Simulation summary

With HSEsol, we obtain for cobalt metastannate (CoSnO3) (R-3) a theoretical band gap of 2.5 eV.
With PET-OMat-S (machine-learned potential), we obtain for VMnLi4As3O12 (P1) a shear modulus (Hill average) of 34.55 GPa, a Young's modulus (Hill average) of 89.03 GPa, a Poisson's ratio (Hill average) of 0.288, a longitudinal speed of sound in a polycrystal of 5.837 km/s, a transverse speed of sound in a polycrystal of 3.183 km/s and an elastic Debye temperature of 452.3 K.
Calculations on Sn2CdHgS4 (P2/m) with PBEsol yield a density of states within about 0.2 eV of the Fermi level of 0.174 states/eV per atom.
With rigid-ion Morse (force field), we obtain for brookite titanium dioxide (+1.8% shear, axes [001] and [100]) an energy relative to the unstrained cell of 1.266 meV/atom and a shear stress of 2.076 GPa.
With PBEsol, we obtain for AuRhBa4 (C2/m) a density of states within about 0.2 eV of the Fermi level of 0.506 states/eV per atom, a shear modulus (Hill average) of 6.12 GPa, a Young's modulus (Hill average) of 15.99 GPa, a Poisson's ratio (Hill average) of 0.306, a longitudinal speed of sound in a polycrystal of 2.001 km/s and a transverse speed of sound in a polycrystal of 1.059 km/s.
In experiments on IrV3 (Pm-3n), the volume is 13.70 Å³/atom (diffraction). Calculations on A15 IrV3 (Pm-3n) with PBEsol yield a volume of 13 Å³/atom.
Experimentally, unstrained WSnO4 (α, orthorhombic, Pnna) has a band gap of 1.7 eV. With MS1, we obtain for WSnO4 (Pnna) (+3.6% shear strain between [010] and [001]) a theoretical band gap of 1.5 eV.
With PBEsol+D3(BJ), we obtain for Rb2MgF2I2 (I4/mmm) (remark: doubtful) a hole mass (harmonic mean over directions) of 0.876 m_e.
Calculations on CoPd5 (Cmmm) with PET-OMat-S (machine-learned potential) yield a shear modulus (Hill average) of 57.27 GPa, a Young's modulus (Hill average) of 153.0 GPa, a Poisson's ratio (Hill average) of 0.336, a longitudinal speed of sound in a polycrystal of 4.565 km/s, a transverse speed of sound in a polycrystal of 2.269 km/s and an elastic Debye temperature of 309.4 K.
With HSE06+D3, we obtain for C9H8ClNO3 (P-1) (P = 3 GPa) a theoretical band gap of 4.0 eV.
When unstrained Cu2BaO2 (I41/amd) is measured, the volume is 16.48 Å³/atom (diffraction). Calculations on Cu2BaO2 (I4_1/amd) (ε_biax = +1% in the (001) plane) with rigid-ion Morse (force field) (remark: doubtful: it relaxed to a cell whose proportions differ from the given one's by over 8%) yield a volume of 16 Å³/atom.
Calculations on Sn3La6O2 (I4/mmm) (+2.4% biaxial strain in (001), no Poisson relaxation) with PBEsol yield a density of states within about 0.4 eV of the Fermi level of 0.590 states/eV per atom, an energy relative to the unstrained cell of 14.02 meV/atom and a mean in-plane stress, positive in tension of 3.200 GPa.
Experiment gives unstrained C6H18N8O6S2 (P-1) a volume of 9.19 Å³/atom (100 K, diffraction). Calculations on C6H18N8O6S2 (P-1) (-2.4% biaxial strain in the (001) plane) with SevenNet-0+D3(BJ) (machine-learned potential) yield a volume of 9 Å³/atom.
Calculations on ZnCa2S3 (P-3m1) with HSE06 yield a theoretical band gap of 3.5 eV.
With MACE-MPA-0 (machine-learned potential), we obtain for Co5MnP (P4/mmm) a bulk modulus of 173 GPa.
Calculations on C2N2Se (Cmce) (P = 8 GPa) with r2SCAN+D3(BJ) yield a longest distance from Se to its first shell of neighbours of 1.833 Å and a change in volume of -26.64 %.
With r2SCAN, we obtain for AlIn2P2As (Cm) a hole mass (harmonic mean over directions) of 0.221 m_e, a shear modulus (Hill average) of 37.34 GPa, a Young's modulus (Hill average) of 95.33 GPa, a Poisson's ratio (Hill average) of 0.277 and a Vickers hardness (empirical estimate) of 5.638 GPa.
With r2SCAN, we obtain for ScFe2Ga4 (I4/mmm) (remark: doubtful: it includes the strain energy of another functional's geometry) an energy of formation of -0.3 eV/atom.
Calculations on Sn4CuPt3Ba2 (P-4m2) with PET-OMat-S (machine-learned potential) yield a volume of 25 Å³/atom.
With HSE06, we obtain for LaAlGa2O6 (R-3) a theoretical band gap of 5.5 eV.
With HSEsol, we obtain for LaCdSrBaTe4 (Imma) (Imma ordered phase, 50% dissimilar pairs) (remark: doubtful: the average over energy may be far from the value at the Fermi level itself, and can even change the other way) a density of states within about 0.4 eV of the Fermi level of 0.408 states/eV per atom.
Calculations on Zr3STe5 (P3m1) with rev-vdW-DF2 yield a density of states within about 0.2 eV of the Fermi level of 0.299 states/eV per atom.
When unstrained WSc6O12 (R-3) is measured, a = 9.21, c = 8.73 Å. Calculations on WSc6O12 (R-3) (-1% [1-100] uniaxial strain) with HSE06 yield a lattice constant c of 8.756 Å, a density of 4.978 g/cm³, a mean distance to the nearest neighbour of 1.991 Å, a shortest distance from O to its first shell of neighbours of 1.909 Å, a longest distance from O to its first shell of neighbours of 2.220 Å and a mean transverse strain of 0.329 %.
Calculations on titanium orthosilicate (TiSiO4) (F-43m) with DSH yield a theoretical band gap of 9.2 eV.